First-principles data

Formula & Space group & System & Method & Remark & Result & lab value \\
\hline
Cu5Ir & P4/mmm, #123 & - & BLYP & doubtful: it includes the strain energy of another functional's geometry & ΔHf 0.13 eV atom⁻¹ & - \\
Mn2P2Sc & I4/mmm, #139 & - & GGA-PBEsol & - & DOS within ~0.2 eV of EF 0.806 states/eV per atom; spin polarization ratio near the Fermi energy -28.19 %; maximum spin magnetic moment on a single atom 0.631 Bohr magnetons & - \\
Hf6InPbZn4 & I4/mmm, #139 & - & r²SCAN & - & length of lattice vector a 4.360 Å; lattice parameter c 24.28 Å; crystallographic density Dx 11.91 g/cm^3; average nearest-neighbour interatomic distance 2.884 Å; shortest Pb–neighbor distance in the first coordination shell 3.083 Å; maximum first-shell Pb–neighbour separation r_max 3.220 Å & - \\
Ag2O2Pd & Immm, #71 & - & BEEF-vdW & - & volume per atom 14.2 Å³ per atom & volume 13.56 Å³/atom (diffraction) \\
Al2As3B5Sb4 & R3m, #160 & - & PET-OMAD-S (machine-learned potential) & without LO-TO splitting & highest optical phonon frequency at Γ 653 1/cm & - \\
Sn2STe & P4/mmm & - & PET-OMat-S (machine-learned potential) & doubtful: it includes the strain energy of another functional's geometry & E − E(Amm2) 18.69 meV atom⁻¹ & - \\
PtTa & Pm-3m, #221 & - & GGA-PBEsol & doubtful: the cell is unstable against strain in DFT & stiffness matrix element C11 126.7 GPa; stiffness matrix element C12 318.7 GPa; stiffness matrix element C44 37.85 GPa & - \\
H2Np & Fm-3m, #225 & +0.8% biaxial strain in the (001) plane & HSE & not the ground state & DOS within ~0.2 eV of EF 0.381 states/eV per atom; spin polarization ratio near the Fermi energy 49.69 %; maximum spin magnetic moment on a single atom 2.905 Bohr magnetons & - \\
Al12CoPt3 & P4/mmm, #123 & -2.25% biaxial strain in the (001) plane & GGA-PBEsol & doubtful & energy relative to the unstrained structure 13.74 meV atom⁻¹ & - \\
BrCl3Cs2Yb & Cmmm, #65 & - & r²SCAN & - & me* 0.40 m₀ & - \\
SSe2TeZn4 & I-42m, #121 & - & SCAN+rVV10 & - & me* 0.13 m₀ & - \\
GaHf4N2Sc & P-6m2, #187 & +1% uniaxial strain along [1-100] & GGA-PBEsol & - & DOS within ~0.2 eV of EF 0.559 states/eV per atom; energy relative to the unstrained structure 1.132 meV atom⁻¹; σ (uniaxial, tension positive) 2.361 GPa & - \\